Calculated properties

With PBE, we obtain for chalcopyrite AgInSe2 (I-42d, tetragonal) a calculated density of 5.458 g/cm³, an average nearest-neighbour interatomic distance of 2.653 angstrom, a lattice parameter a of 6.194 angstrom, a lattice parameter c of 12.07 angstrom and an average of the 4 shortest interatomic distances from the Ag site of 2.673 angstrom. As measured, it has a density of 5.8 g/cm³ (chalcopyrite) and a = 6.102, c = 11.69 Å (chalcopyrite, 298 K). With MS2, we obtain for cubic LaAlO3 a formation enthalpy of -3.55 eV/atom. Measurements on La2Al2O6 (R-3c) find a formation enthalpy of -3588 kJ/mol (298 K). With PBEsol, we obtain for a freestanding sheet of ordered AsSeBr0.25Cl0.25I0.5 (+1.5% uniaxial strain along the shortest lattice vector) a lattice parameter a of 3.875 angstrom, a b lattice parameter of 9.738 angstrom, an average nearest-neighbour interatomic distance of 2.557 angstrom, a height difference Δz between the highest and lowest atoms of 6.959 angstrom, a minimum distance from Se to its nearest neighbors of 2.417 angstrom and a maximum first-shell bond length around selenium of 2.658 angstrom. Calculations on Hf2ZrNiSi4 (Pm) (+2% uniaxial strain along [010]) with MS2 yield a calculated energy gap of 0.00 eV. With PBE, we obtain for ordered Mg0.5Zn0.5Te (R3m, rhombohedral) (uniaxial ε_[11-20] = -1.5%, ε⊥ = 0) a calculated energy gap of 1.41 eV. With LDA, we obtain for ZrO2 (Pca21) (-1.2% uniaxial strain along [100]) an atomic volume of 11.0 Å³/atom. Measurements on unstrained ZrO2 (Pca21) find a volume of 11.28 Å³/atom (diffraction). Calculations on a freestanding sheet of MnI2 (+2% uniaxial strain along the shortest lattice vector) with MS2 yield an E_vac − E_VBM of 5.73 eV. Calculations on ZnSe (P6_3mc, hexagonal) (at the lattice parameters of ZnS) with PBE yield an average nearest-neighbour interatomic distance of 2.356 angstrom and an average of the 4 shortest interatomic distances from the Se site of 2.356 angstrom. Calculations on calcite-type NaNO3 with LDA yield a lowest zone-center optical phonon frequency (negative if imaginary) of 23.65 cm⁻¹. With MACE-MPA-0 (machine-learned potential), we obtain for CuCo2BiO4 (C2/m, monoclinic) an atomic volume of 12.2 Å³/atom. Calculations on CuGaS2 (Pmn2_1, orthorhombic) with AM05 (remark: doubtful: it includes the strain energy of another functional's geometry) yield a formation enthalpy of -0.47 eV/atom. With WC, we obtain for Mn2Te3 (R-3c, rhombohedral) ((0001) in-plane biaxial strain of +1.6%, no out-of-plane cell relaxation) a near-Fermi-level density of states (DOS, window half-width ≈ 0.2 eV) of 0.722 states/eV per atom and a largest local spin magnetic moment μ_spin of 2.956 μB. Calculations on a freestanding sheet of MoSeTe (-3% uniaxial strain along the shortest lattice vector) with LAK (remark: doubtful) yield an E_vac − E_VBM of 4.70 eV. With WC, we obtain for HfFe6Ge6-type LuMn6Sn6 ((0001) in-plane biaxial strain of -1%) a near-Fermi-level density of states (DOS, window half-width ≈ 0.4 eV) of 0.563 states/eV per atom, a spin polarization near the Fermi level of -15.90 % and a largest local spin magnetic moment μ_spin of 2.312 μB. In the lab, unstrained LuMn6Sn6 (P6/mmm) shows an ordered moment of 2.14 μB (for Mn, 2 K, neutron diffraction). Calculations on Cu3TaS4 (P-43m, cubic) (at the lattice parameters of Cu3TaSe4) with PBEsol yield a calculated lowest direct bandgap of 2.160 eV. Calculations on ordered Si0.5Ge0.5 (R3m, rhombohedral) ((0001) in-plane biaxial strain of +1%) with GW (G₀W₀@PBE) yield a calculated energy gap of 0.84 eV. Experiment gives Si0.5Ge0.5 (alloy, amorphous) an optical gap of 1.43 eV (film, hydrogenated a-Si,Ge:H, about 50 at.% Ge, magnetron sputtered, Tauc plot).